[DFT (LDA)] BN (P-6m2), +3% uniaxial strain along [11-20], other dimensions held (remark: without LO-TO splitting): top optical phonon = 1336 cm⁻¹ [lab value: unstrained BN (hexagonal, AA' stacking, P63/mmc): highest zone-centre phonon = 1367 cm⁻¹ (infrared spectroscopy)]
[PBE+D3(BJ)] 1T-niobium diselenide, -3% biaxial strain in the (0001) plane (remark: without LO-TO splitting): top optical phonon = 322 cm⁻¹
[PBE+D3(BJ)] GaBNAs (P-6m2), +2% uniaxial strain along [11-20], other dimensions held (remark: without LO-TO splitting): top optical phonon = 885 cm⁻¹
[DFT-PBEsol] GeTe, sheet, +1% biaxial strain in its plane (remark: without LO-TO splitting): top optical phonon = 198 cm⁻¹